V3Cr2C2H4 (I4/mmm), no spin by PBE => compression modulus 227 GPa
CaMgSi (Pnma, #62) by PBE => compression modulus 50 GPa
AuGd$_2$Ni (Amm2, #38) by r2SCAN => compression modulus 82 GPa
As$_4$Os$_3$Te$_2$ (P2$_1$/c, #14) by r2SCAN => compression modulus 156 GPa
scheelite LaNbO$_4$ by PBE => compression modulus 110 GPa [experimental value: LaNbO4 (C2/c): bulk modulus 111 GPa (high-pressure study to 3.3 GPa)]
As$_3$RbZn$_4$ (P4/mmm, #123) by r²SCAN+rVV10 => compression modulus 41 GPa
FeHO$_2$ (P2$_1$2$_1$2$_1$, #19) by r²SCAN+U => compression modulus 152 GPa [experimental value: FeHO2 (goethite, Pnma): bulk modulus 140.3 GPa (298 K, fitted with K' = 4.6, diamond anvil cell XRD)]
Y3PbB (Pm-3m) by r2SCAN => compression modulus 66 GPa
GdHTe (P6$_3$/mmc, #194) by r2SCAN => compression modulus 70 GPa
Be$_5$Co$_4$V (P4/mmm, #123) by r2SCAN => compression modulus 195 GPa
Tl3AsSe3 (R3m) by r²SCAN+rVV10 => compression modulus 25 GPa
CPV$_3$ (Cmcm, #63) by r2SCAN => compression modulus 238 GPa